Calculated properties

Calculations on the (100) surface plane of Al4BSb5 in Imm2 (8.4 Å film) with DFT (PBEsol) yield a surface energy of 0.62 J/m2. Calculations on ordered Rb0.5K1.5SeBr3Cl3 in R3m with PBE+D3 (remark: doubtful: it includes the strain energy of another functional's geometry) yield an energy of formation of -1.47 eV/atom. With PET-OMat-S (machine-learned potential), we obtain for K5AuSb2 in R-3m (remark: without LO-TO splitting) a top optical phonon of 158 cm-1. With HSEsol, we obtain for the (010) surface plane of ordered Al0.25Ga0.75N in Cm (7.9 Å film) a calculated smallest direct gap of 3.213 eV. Measurements on Al0.25Ga0.75N (alloy, P63mc) find a band gap of 3.95 eV (film, 106 nm, 300 K, spectroscopic ellipsometry). Calculations on a nanosheet of HfSnSe2Te2 in Pm (2 layers) with PBE+D3(BJ) yield a mean distance to the nearest neighbour of 2.746 Å, a height between the outermost atoms of 9.904 Å and a mean spacing of the layers of 6.481 Å. With DFT-LDA, we obtain for Hf5ZrC3N3 in Cm a volume of 11.7 Å³/atom. With DFT-LDA, we obtain for the (010) surface plane of TiPdSi2 in P2_1/m (5.3 Å film) a work function of 4.45 eV. Calculations on B2 potassium chloride with PET-OMat-S (machine-learned potential) yield a volume of 28.3 Å³/atom. In experiments on KCl (Fm-3m), the volume is 31.08 Å³/atom (298 K, diffraction). With DFT (PBE), we obtain for the (100) surface plane of TaMoN in P4/nmm (4.6 Å film) a surface energy of 3.05 J/m2. Calculations on ordered In0.5Ga0.25Al0.25N in Pm with MACE-MPA-0 (machine-learned potential) yield a volume of 13.4 Å³/atom. Calculations on the (10-10) surface plane of 4H-silver (7.6 Å film) with DFT (PBEsol) (remark: doubtful) yield a density of states within about 0.2 eV of the Fermi level of 0.317 states/eV per atom. Calculations on a nanosheet of MnPS3 (manganese phosphorus trisulfide) with DFT (PBEsol) yield an ionization energy of 5.21 eV.